Formula; Space group; System; Theory; Volume per atom [Å³/atom]; experiment
AlGaP2; P-4m2; 2 + 2 superlattice; GFN1-xTB (tight binding); 22.0; -
orthorhombic CaAlIn; Imma, No. 74; 1/1 SL; GGA-PBEsol; 23.4; -
vacancy-ordered double perovskite Rb2SnCl6; Fm-3m; -; PET-OMat-S (machine-learned potential); 31.7; volume = 28.94 Å³/atom (diffraction)
monoclinic AgIn; C2/m, No. 12; -; PET-OMat-S (machine-learned potential); 21.7; -
tetragonal AlAg; P4/mmm, No. 123; 1/1 SL; EAM (force field); 16.7; AlAg (R-3m): volume = 17.18 Å³/atom (diffraction)
orthorhombic Ga2AlInP4; P222, No. 16; 3/3 SL; GFN1-xTB (tight binding); 22.9; -
orthorhombic ordered AlAs0.5P0.5; Pmmm, No. 47; 3/3 SL; PET-OMAD-S (machine-learned potential); 17.0; -
orthorhombic Sc2ZrAs2S2; Pmmm, No. 47; -; GGA-PBEsol; 20.7; -